First-principles data

With r2SCAN, we obtain for a neutral missing Ir atom (next to 4 Ir and 8 Nb) in Nb4Ir3Rh (space group Pmmm) (32-atom cell, from the pure elements) an energy of formation of 3.24 eV. With r2SCAN, we obtain for ScPtAl (space group Pnma) an a-axis lattice constant of 6.452 Å, a lattice constant b of 4.309 Å and a unit cell dimension c of 7.535 Å. Experiment gives it a = 6.432 Å (Guinier powder X-ray diffraction, on the paper's own axes). Calculations on a neutral missing Na atom in NaZnSb (space group P4/nmm) (under -1.5% of biaxial strain in the (001) plane, 24-atom cell) with TPSS yield a D(E) averaged from about 0.4 eV below to about 0.4 eV above EF of 0.176 states/eV per atom. Calculations on the TaRuRhGe (100) surface (space group I-4m2) (8.0 Å film) with BEEF-vdW yield a D(E) averaged from about 0.2 eV below to about 0.2 eV above EF of 0.740 states/eV per atom. With PET-OMat-S (machine-learned potential), we obtain for the (100) surface of PuSbTe (space group P4/nmm) (4.3 Å film) a surface energy σ of 0.48 J m⁻². Calculations on Ag (space group Im-3m) with LDA yield a D(E) averaged from about 0.4 eV below to about 0.4 eV above EF of 0.265 states/eV per atom, a C11 of 130.6 GPa, a C12 of 136.6 GPa and a C44 of 81.02 GPa. Calculations on the Ba2Sr6Ca (100) surface (space group C2/m) (18.7 Å film) with r2SCAN+SOC yield a D(E) averaged from about 0.2 eV below to about 0.2 eV above EF of 1.446 states/eV per atom. Calculations on vanadium on the Si site in Ti5Si3 (space group P6_3/mcm) (1 in 12) with r2SCAN yield a D(E) averaged from about 0.4 eV below to about 0.4 eV above EF of 0.727 states/eV per atom. With optB88-vdW, we obtain for the LaTaGe (100) surface (space group P4/nmm) (6.1 Å film) a WF of 2.97 eV. Calculations on the (100) surface of ScPd4Au (space group Cmmm) (8.0 Å film) with PBEsol yield a D(E) averaged from about 0.2 eV below to about 0.2 eV above EF of 0.519 states/eV per atom. Calculations on Se substituting for S (next to 2 Cd and 2 Mg) in MgCd3S4 (space group P-4m2) (1 in 16) with MACE-MPA-0 (machine-learned potential) yield a substitutional energy of 0.22 eV. With HSE06, we obtain for the In2Ga3As2Sb3 (100) surface (space group Imm2) (4.3 Å film) an E_vac − E_CBM of 3.87 eV. Calculations on the Sc5RhGa4 (101) surface (space group P4/mmm) (12.9 Å film) with HSE06 (remark: doubtful: it includes the strain energy of another functional's geometry) yield a surface energy σ of 1.49 J m⁻². With LAK, we obtain for Al on the Sn site in KSn2I5 (space group Fmmm) (1 in 8) a M_tot per cell of 1 μ_B and a maximum site-projected spin moment of 0.239 μ_B. With HSEsol+SOC, we obtain for the CdGeN2 (010) surface (space group Pna2_1) (3.4 Å film) a theoretical energy band gap of 2.41 eV. Calculations on Co substituting for Ni in MnFe4Pt3Ni2 (space group C2/m) (1 in 6) with MACE-MPA-0 (machine-learned potential) yield a substitutional energy of 0.19 eV. Calculations on a 2D slab of SnSSe (space group C2/c) (1 layer) with LDA yield a hole effective mass (harmonic mean over directions) of 0.601 mₑ. With r2SCAN, we obtain for a neutral As antisite on the Sb site (site 1 of 5) in In2Al4AsSb5 (space group P1) (24-atom cell) an average nearest-neighbor outward relaxation at the defect site of -0.128 Å and a largest host-atom relaxation distance of 0.180 Å. With PBEsol, we obtain for Ir on the Rh site in Mg2RhCoSb2 (space group C2/c) (1 in 4) an a-axis lattice constant of 8.462 Å, a lattice constant b of 12.40 Å, a unit cell dimension c of 5.956 Å, an average of the 12 shortest interatomic distances from the doping site of 2.806 Å and a change in cell volume per atom of 0.073 %. Calculations on CaTlSCl (space group R3m) with optB88-vdW yield a CBM effective mass of 1.29 mₑ. Calculations on Al substituting for B in Ga3BP4 (space group Amm2) (1 in 4) with HSE06 yield a theoretical largest eigenvalue gap in the neighborhood of the Fermi level of 1.801 eV and a theoretical ε(lowest unoccupied) − ε(highest occupied) of 1.801 eV. With r2SCAN, we obtain for the Ir8Pt (101) surface (space group I4/mmm) (3.5 Å film) a surface energy σ of 2.86 J m⁻². With MS1, we obtain for In on the Zn site (site 3 of 4) in Cd4Zn4S7Se (space group P3m1) (1 in 12) (remark: doubtful: the moment doesn't fit the electron count, so bands are partly filled on this k-mesh) a M_tot per cell of 0.875 μ_B and a maximum site-projected spin moment of 0.276 μ_B. Calculations on a neutral F interstitial in Li2HfBr6 (space group P-31m) (27-atom cell) with r2SCAN+D3(BJ) yield a M_tot per cell of 1 μ_B and a maximum site-projected spin moment of 0.428 μ_B.